First-principles data

Calculations on a neutral Mg vacancy in B2 MgAu (32-atom simulation cell) with DFT (PBEsol) (remark: doubtful) yield a N(E) within ~0.4 eV of E_F of 0.300 states/eV per atom. With DFT (PBEsol), we obtain for Ni12AlGeSi2 (I4/mmm) (remark: doubtful) a N(E) within ~0.4 eV of E_F of 0.644 states/eV per atom. Calculations on MgYLu (C2) with DFT (PBEsol) yield a N(E) within ~0.4 eV of E_F of 1.276 states/eV per atom and an enthalpy of mixing ΔH_mix from the R32 end members MgY2 and MgLu2 of 9.066 meV per atom. With PET-MAD-S 1.6 (machine-learned potential), we obtain for ordered Ga0.5Al0.5As0.5Sb0.5 (R3m, rhombohedral) a lowest ω_opt(Γ) (< 0 if imaginary) of 60.52 1/cm. With DFT (PBEsol), we obtain for a (001) slab of B27 TiSi (film thickness 10.0 Å) a N(E) within ~0.2 eV of E_F of 0.858 states/eV per atom. Calculations on a (010) slab of ordered AlP0.2As0.6Sb0.2 (Cm, monoclinic) (film thickness 6.1 Å) with r2SCAN meta-GGA yield a surface energy per unit area of 0.9 J/m^2. Calculations on Ti2ZrVO8 (C222, orthorhombic) with r2SCAN meta-GGA (remark: doubtful: it includes the strain energy of another functional's geometry) yield an enthalpy of mixing ΔH_mix from the I-4m2 end members TiVO4 and TiZrO4 of 12.51 meV per atom. With PBE+D3(BJ), we obtain for a two-dimensional structure of SnPtS2Se2 (Pm, monoclinic) (1 layer thick) an energy of cleavage of 0.5 J/m^2. With DFT-LDA, we obtain for a (100) slab of Ag2PdSn (Pmmn, orthorhombic) (film thickness 9.4 Å) (remark: doubtful: it includes the strain energy of another functional's geometry) a surface energy per unit area of 1.2 J/m^2. Calculations on Se replacing N (site 3 of 6) in In2Ga3AlN6 (P3m1, trigonal) (1 of 24 replaced) with DFT (PBEsol) yield a unit-cell edge length a of 3.315 angstrom, a cell parameter along the c axis of 16.38 angstrom, a doped-site bond distance d_avg, averaged over the 4 nearest neighbours of 2.422 angstrom and an atomic volume change ΔΩ/Ω_0 of 3.658 %. With AM05, we obtain for Ba replacing K in ordered Rb0.5K0.5Cl (P4/mmm, tetragonal) (1 of 8 replaced) a ΔE_sub of 1.1 eV. Calculations on a (110) slab of TaP (I4_1md, tetragonal) (film thickness 7.1 Å) with r2SCAN meta-GGA yield an electron work function of 4.1 eV. Calculations on KYS2 (R-3m) with r2SCAN meta-GGA yield a computed largest energy gap near the Fermi level of 2.744 eV and a computed ε(lowest unoccupied) − ε(highest occupied) of 2.744 eV. In the lab, KYS2 (R-3m) shows a band gap of 4.01 eV (doped, band edge in photoluminescence excitation). With DFT-LDA, we obtain for Al substituting for Ge in α-quartz GeO2 (P3221) (16.7% Al) a net magnetic moment of the simulation cell (spin only) of 1 μB and a maximum site-projected spin moment of 0.159 μB. Calculations on ordered SrHf0.5Ti0.5O3 (I4/m, tetragonal) with DFT (PBE) (remark: doubtful) yield a conduction-band effective mass of 0.82 mₑ. With DFT (PBEsol), we obtain for a neutral Hf vacancy in ordered Hf0.5Zr0.5Ge0.5Si0.5O4 (I-4, tetragonal) (48-atom simulation cell) a net magnetic moment of the simulation cell (spin only) of 4.002 μB and a maximum site-projected spin moment of 0.434 μB. With DFT-LDA, we obtain for ordered In2Sn0.5Ge0.5SiO7 (Cm, monoclinic) an enthalpy of mixing ΔH_mix from the Cm end members In2GeSiO7 and In2SnSiO7 of 6.683 meV per atom. Calculations on stannite Cu2ZnSnSe4 with DFT (PBE) yield a computed largest energy gap near the Fermi level of 0.481 eV and a computed ε(lowest unoccupied) − ε(highest occupied) of 0.000 eV. When Cu2ZnSnSe4 (kesterite, I-4) is measured, the band gap is 1.05 eV (300 K, direct). With DFT (PBEsol), we obtain for Cs2NaCl3 (P-3m1) a computed largest energy gap near the Fermi level of 4.660 eV and a computed ε(lowest unoccupied) − ε(highest occupied) of 4.660 eV. With DFT (PBEsol), we obtain for a (010) slab of orthorhombic Ag2SO4 (Fddd, orthorhombic) (film thickness 5.7 Å) a CBM depth below vacuum of 4.9 eV. With DFT (PBE), we obtain for a (11-20) slab of Ga2NP (R3m, rhombohedral) (film thickness 7.1 Å) a computed minimum direct energy gap of 1.024 eV. Calculations on the (111) surface of Al (Fm-3m) (16.3 Å film) with DFT (PBE) yield a computed band-gap energy of 0.0 eV. Experimentally, bulk Al (Fm-3m) has a band gap of 0 eV (a metal, no gap). With r2SCAN meta-GGA, we obtain for a neutral Ta vacancy (site 1 of 3) in ordered Ta0.5Nb0.5C (P3, trigonal) (36-atom simulation cell) a N(E) within ~0.4 eV of E_F of 0.296 states/eV per atom. With rigid-ion Morse (force field), we obtain for ScAlO3 (R-3, rhombohedral) an elastic modulus C44 of 102.7 GPa, a VRH Poisson's ratio of 0.309, a polycrystalline longitudinal sound velocity of 9.742 km/s, an isotropic aggregate V_S of 5.123 km/s and an elastic Debye temperature θ_D of 790.6 K. Experiment gives ScAlO3 (perovskite, Pnma) a longitudinal speed of sound of 10.08 km/s (isotropic aggregate value) and a transverse speed of sound of 5.72 km/s (isotropic aggregate value).